Calculated properties

dolomite CaMg(CO3)2; rVV10; formation energy -2.3 eV per atom [expt.: formation enthalpy -2326.3 kJ/mol, or -2.411 eV/atom (dolomite, 298 K)]
tetragonal scheelite BiVO4 [I41/a]; revTPSS; volume 13 Å³ per atom [expt.: BiVO4 (Pbcn): volume 13.51 Å³/atom (diffraction)]
tetragonal KN3; BLYP; theoretical band gap 4.1 eV
orthorhombic YF3; HSE06 hybrid DFT; theoretical band gap 10.1 eV
Cr3Si [Pm-3n]; PBE+D3; isotropic shear modulus 168 GPa; isotropic Young's modulus 417 GPa; isotropic Poisson's ratio 0.237; elastic constant C11 521 GPa; elastic constant C12 136 GPa; elastic constant C13 136 GPa [expt.: shear modulus 137 GPa, Young's modulus 342 GPa (single crystal, Voigt-Reuss mean of ultrasonic elastic constants), Poisson's ratio 0.286, C11 415.5 GPa (single crystal, ultrasonic wave speeds), C12 98.7 GPa]
GdB6 [Pm-3m]; AM05 (remark: in its own antiferromagnetic order); net magnetic moment 0.0 μB per atom
argyrodite-type Ag7AsS6; r²SCANh; volume 21 Å³ per atom [expt.: volume 20.52 Å³/atom (diffraction)]
thortveitite-type Mn2P2O7 [C2/m]; r²SCAN+D4, with HSE06's ε∞; static dielectric constant 9 [expt.: static permittivity 7.34 (powder, microwave dielectric measurement)]
Zr5Sn3 [P63/mcm]; r2SCAN meta-GGA; formation energy -0.6 eV per atom [expt.: formation enthalpy -569.6 kJ/mol (direct synthesis calorimetry)]
Ca2N [R-3m]; PBE+D3, Reuss's bound, as under hydrostatic pressure; bulk modulus 36 GPa [expt.: bulk modulus 48.9 GPa (powder, synchrotron XRD in a diamond anvil cell without pressure medium)]
1T-VSe2; r²SCAN+rVV10, harmonic (remark: the same as without the splitting, since it is a metal in r²SCAN+rVV10); highest phonon at Γ with LO-TO splitting 315 cm⁻¹
B1 MgS; HSEsol; isotropic shear modulus 58.1 GPa; isotropic Young's modulus 141 GPa; isotropic Poisson's ratio 0.215; elastic constant C11 159 GPa; elastic constant C12 44.1 GPa; elastic constant C13 44.1 GPa
anglesite (PbSO4) [Pnma]; rev-vdW-DF2; formation energy -1.5 eV per atom [expt.: formation enthalpy -919.94 kJ/mol (anglesite, 298 K)]
perovskite YTiO3; HSEsol; bulk modulus 204 GPa [expt.: bulk modulus 163 GPa (GdFeO3-type perovskite, isothermal, from high-pressure compression)]
Si; r2SCAN meta-GGA; isotropic shear modulus 69.2 GPa; isotropic Young's modulus 168 GPa; isotropic Poisson's ratio 0.212; elastic constant C11 169 GPa; elastic constant C12 61.6 GPa; elastic constant C13 61.6 GPa [expt.: shear modulus 66.2 GPa, Young's modulus 170 GPa, Poisson's ratio 0.279, C11 165.7 GPa (single crystal, 293 K, ultrasonic), C12 65.23 GPa (diamond cubic, single crystal), C13 63.9 GPa (single crystal, literature standard; sample axes, axes 1 and 2 not cube axes)]
HgCr2Se4 [Fd-3m]; rVV10; formation energy -0.4 eV per atom
monoclinic ThC2; r²SCANh; volume 16 Å³ per atom [expt.: volume 14.69 Å³/atom (diffraction)]
AlCl3 [C2/m]; r²SCAN+rVV10; lattice constant a 5.924 Å; lattice constant b 10.254 Å; lattice constant c 6.120 Å; cell angle β 108.36 degrees [expt.: a = 5.914, b = 10.234, c = 6.148 Å (diffraction structure refinement, on the paper's own axes)]
CdTe, structure from r2SCAN with the rVV10 vdW correction; QSGW with the vertex; theoretical least direct gap 1.94 eV [expt.: band gap 1.44 eV]
Cr2O3 [R-3c]; DFT (PBEsol); lattice constant a 4.842 Å; lattice constant c 13.730 Å [expt.: a = 4.954, c = 13.584 Å (hexagonal)]
hexagonal La2O2S; revPBE; lattice constant a 4.092 Å; lattice constant c 7.011 Å [expt.: a = 4.045 Å (hexagonal)]
delafossite CuAlO2 [R-3m]; DFT-LDA; volume 10 Å³ per atom [expt.: volume 10.04 Å³/atom (diffraction)]
bertrandite (Be4Si2O7(OH)2); revPBE; theoretical least direct gap 5.90 eV
Cd3As2 [I41/acd]; revTPSS; volume 26 Å³ per atom [expt.: volume 25.36 Å³/atom (100 K, diffraction)]
MgAl2O4 spinel [Fd-3m]; HSE06 hybrid DFT (remark: the highest of several); LO phonon at Γ 859 cm⁻¹
spinel Sn3N4 [Fd-3m]; r²SCANh; theoretical band gap 1.7 eV [expt.: band gap 1.6 eV (γ, spinel, direct, approximate)]
Cs2Hg3S4 [Ibam], structure from r2SCAN with the rVV10 vdW correction; QSGW; theoretical band gap 3.8 eV [expt.: band gap 2.8 eV]
KTaO3 [Pm-3m]; DFT (PBEsol); formation energy -2.7 eV per atom [expt.: formation enthalpy -1408 kJ/mol (perovskite, powder, calorimetry)]
benitoite-type BaTiSi3O9; B3LYP; isotropic shear modulus 61.6 GPa; isotropic Young's modulus 157 GPa; isotropic Poisson's ratio 0.272; elastic constant C11 190 GPa; elastic constant C12 63.8 GPa; elastic constant C13 77.4 GPa
chalcopyrite CdSiP2; rVV10; bulk modulus 74 GPa [expt.: bulk modulus 97 GPa (chalcopyrite)]
rock-salt YbSe [Fm-3m]; revTPSS; lattice constant a 5.757 Å [expt.: a = 5.66 Å (diffraction)]
inverse spinel CoGa2O4 [Imma]; optB86b-vdW (remark: in its own antiferromagnetic order); net magnetic moment 0.0 μB per atom